| crystal | symmetry | system | measured | functional | remark | result |
|---|---|---|---|---|---|---|
| CClN | Pmmn | pressurized to 3 GPa | CClN (Pmmn) at ambient pressure: volume 21.63 Å³/atom (diffraction) | LDA | - | atomic volume 14.8 Å^3/atom |
| Mg4K2Cs2SbAs3 | I4mm | biaxial ε_∥ = -1.5%, (001) plane | - | HSE | - | calculated E_g 1.56 eV |
| Sn4AuRu | P4/mmm | - | - | PET-OMat-S (machine-learned potential) | without LO-TO splitting | highest phonon wavenumber at q = 0 (without LO–TO splitting) 161 cm^-1 |
| NiPtHfSi2 | I-4m2 | - | - | GGA-PBEsol | - | lowest optical-branch frequency at the BZ center (negative for an imaginary mode) 61.06 cm^-1 |
| BiNaKRb | F-43m | - | - | LDA | - | Voigt–Reuss–Hill shear modulus 9.76 GPa; isotropic Young's modulus in the Voigt–Reuss–Hill (VRH) scheme 24.94 GPa; second-order elastic constant C11 28.98 GPa; second-order elastic constant C12 13.49 GPa; second-order elastic constant C44 11.39 GPa |
| Li2RbSbBr6 | R-3 | biaxial ε_∥ = -1.6%, (0001) plane | - | HSE | - | lowest optical-branch frequency at the BZ center (negative for an imaginary mode) 38.01 cm^-1 |
| cubic CaSiO3 perovskite | Pm-3m | +4.5% (110) biaxial strain, out-of-plane dimension fixed | - | GGA-PBEsol | - | strain energy E_s 59.85 meV atom⁻¹; average in-plane stress (tensile positive) 21.07 GPa |
| Mg3Cd3Se5Te | P3m1 | - | - | GW (G0W0@HSE06) | - | calculated E_g 2.38 eV |
| Pt2Si | I4/mmm | - | volume 15.49 Å³/atom (diffraction) | MACE-MPA-0 (machine-learned potential) | doubtful | atomic volume 15.6 Å^3/atom |
| Ga6AgLa | P4/mmm | - | - | optB88-vdW | - | formation energy -0.31 eV per atom |
| KAcSe2 | R-3m | biaxial ε_∥ = -1%, (0001) plane | - | r²SCAN | - | atomic volume 34.3 Å^3/atom |
| AlGa3P2As2 | Pmm2 | - | - | HSE | - | calculated E_g 1.89 eV |
| W3MoC4 | Amm2 | - | - | r²SCAN | - | electronic density of states near the Fermi level (within about 0.2 eV) 0.153 states/eV per atom |
| Co4NiTa | F-43m | - | - | r2SCAN+rVV10 | - | magnetic moment 1.03 μB/atom |
| InAsS | P21/m | - | - | GGA-PBEsol | - | formation energy -0.35 eV per atom |
| ZnHgCd2SeS3 | Pmm2 | - | - | MACE-MPA-0 (machine-learned potential) | - | speed of sound (shear waves, polycrystal) 1.770 km s⁻¹; Θ_D (elastic) 200.6 K |
| RuTlLiH6 | P312 | - | - | PET-OMat-S (machine-learned potential) | - | Voigt–Reuss–Hill shear modulus 10.55 GPa; isotropic Young's modulus in the Voigt–Reuss–Hill (VRH) scheme 28.75 GPa; second-order elastic constant C11 93.01 GPa; second-order elastic constant C12 51.41 GPa; second-order elastic constant C13 9.25 GPa; second-order elastic constant C33 38.57 GPa |
| CoGe2Al6 | P-62m | - | - | BEEF-vdW | - | electronic density of states near the Fermi level (within about 0.2 eV) 0.232 states/eV per atom |
| FrK2F3 | P-3m1 | +2.4% uniaxial strain along [0001] | - | DD-RSH-CAM | doubtful: the differences between the cells may be largely numerical noise or rounding | calculated E_g 10.83 eV |
| AgK3C4N4 | R3c | - | - | PET-OMat-S (machine-learned potential) | - | lowest optical-branch frequency at the BZ center (negative for an imaginary mode) 37.44 cm^-1 |
| Al5NiRu4 | P4/mmm | - | - | r²SCAN | - | electronic density of states near the Fermi level (within about 0.2 eV) 0.611 states/eV per atom |
| NaPS2 | C2/c | - | - | GGA-PBEsol | - | mean electronic dielectric constant ε_∞ 7.148; isotropically averaged refractive index n(λ → ∞) 2.674 |
| half-Heusler CoTiSb | - | biaxial ε_∥ = +0.8%, (001) plane | - | GGA-PBEsol | - | strain energy E_s 1.873 meV atom⁻¹; average in-plane stress (tensile positive) 2.472 GPa |
| Al3GaPAs3 | Pmm2 | - | - | GFN1-xTB (tight binding) | - | atomic volume 22.0 Å^3/atom |